Simulation summary

| Compound | Space group | System | experiment | Functional | Remark | Result |
|---|---|---|---|---|---|---|
| hexagonal boron nitride | - | -3% uniaxial strain along [1-100] | - | rev-vdW-DF2 | - | avg. transverse strain ε_T 0.252 % |
| Bi2RuAlO6 | I4/m | - | - | MACE-MPA-0 (machine-learned potential) | without LO-TO splitting | highest Γ-point phonon frequency 606 cm^-1 |
| B2 CuZr | - | +3% biaxial strain in the (111) plane | - | PET-OMat-S (machine-learned potential) | - | cell volume per atom 18.0 Å3/atom |
| wurtzite GeC | P63mc | started as wurtzite | - | PBEsol | - | total-energy difference E − E_P3m1 2.81 meV atom⁻¹ |
| TlCl | Pm-3m | - | volume = 29.68 Å³/atom (diffraction) | PET-OMAD-S (machine-learned potential) | - | cell volume per atom 26.7 Å3/atom |
| Co₆NiPd | Pm | -3% biaxial strain in the (001) plane | - | PBEsol | - | density of states N(E) averaged over approximately E_F ± 0.2 eV 1.075 states/eV per atom; DOS spin polarization near E_F -71.64 %; maximum site-projected spin moment 1.645 Bohr magnetons; direction-averaged in-plane stress σ_ip (positive for tension) -17.76 GPa |
| BiSbO4 | Cmmm | +2.4% uniaxial strain along [010] | - | PBE+D3(BJ) | - | calculated direct band gap 1.897 eV |
| α-molybdenum diboride | - | +1.5% shear strain between [0001] and [11-20] | - | SCAN | - | density of states N(E) averaged over approximately E_F ± 0.2 eV 0.471 states/eV per atom; mean magnitude of the group velocity on the Fermi surface 6.780 10⁵ m/s; strain energy 0.878 meV atom⁻¹; shear stress τ 2.187 GPa |
| Ta2VSi6 | C222 | - | - | PET-OMat-S (machine-learned potential) | - | lowest zone-center optical phonon frequency (negative if imaginary) 119.0 cm^-1 |
| Li₂ScTa | Pmm2 | -0.75% uniaxial strain along [100] | - | PET-MAD-S 1.6 (machine-learned potential) | - | cell volume per atom 18.8 Å3/atom |
| GeN₈Si₃SnZr | R3m | - | - | r²SCAN | - | cell volume per atom 10.3 Å3/atom |
| AgInAsCl | I212121 | - | - | PBEsol | without LO-TO splitting | highest Γ-point phonon frequency 250 cm^-1 |